DFT results

rhombohedral Ca2LaAg2Sn2 (R-3m, rhombohedral)
functional: r2SCAN
interband contribution to ε2 at 3 eV: 9.7
interband contribution to ε2 at 5 eV: 6.2

triclinic CsS3 (P-1, triclinic)
functional: HSE06
calculated Eg: 2.5 eV

rhombohedral Ta4WC5 (R-3m, rhombohedral)
functional: r2SCAN
calculated Eg: 0.0 eV

rhombohedral Ca4HfNb3N8 (R-3m, rhombohedral)
functional: r2SCAN
minimum Nb–N interatomic distance: 2.18 Å
minimum Hf–N interatomic distance: 2.21 Å
minimum Ca–N interatomic distance: 2.42 Å

monoclinic C6H3N3O9 (P2_1, monoclinic)
functional: r2SCAN
r2SCAN-calculated gap in the absence of spin-orbit effects: 2.48 eV

Bi4O7 (P-1)
functional: r2SCAN
bulk modulus K: 79 GPa
observed: bulk modulus 101 GPa (synchrotron powder XRD in a diamond anvil cell)

orthorhombic Ni12GaB5 (Immm, orthorhombic)
functional: r2SCAN
volume: 9 Å³ per atom

triclinic C12H11Cl2N5O2 (P-1, triclinic)
functional: HSE06
calculated Eg^dir: 3.96 eV
calculated fundamental gap including spin–orbit effects: 3.83 eV

tetragonal Ti5NbIr2 (P-4m2, tetragonal)
functional: r2SCAN
E_form: -0.6 eV per atom

tetragonal La2NbPt3Ge4 (P-4m2, tetragonal)
functional: r2SCAN
magnitude of ms(Nb) with SOC: 0.15 Bohr magnetons

CsCl-type plutonium telluride
functional: r²SCAN+rVV10
n(Pu 6d) per atom summed over filled states: 2.2
n(Pu 5f) per atom summed over filled states: 5.6
band center ε_5f − EF of occupied Pu states: -0.85 eV
n(Te 5s) per atom summed over filled states: 1.5
band center ε_5s − EF of occupied Te states: -11.72 eV
n(Te 5p) per atom summed over filled states: 4.1

triclinic La4MgMo2O12 (P-1, triclinic)
functional: r²SCAN+U
Néel point: 6.9 K
mean-field ordering temperature: 12 K
Weiss temperature θW: -5.8 K
magnon energy bandwidth: 7.7 meV
maximum magnon velocity v_max: 1.6 km s⁻¹
slowest spin-wave velocity vsw: 0.69 km s⁻¹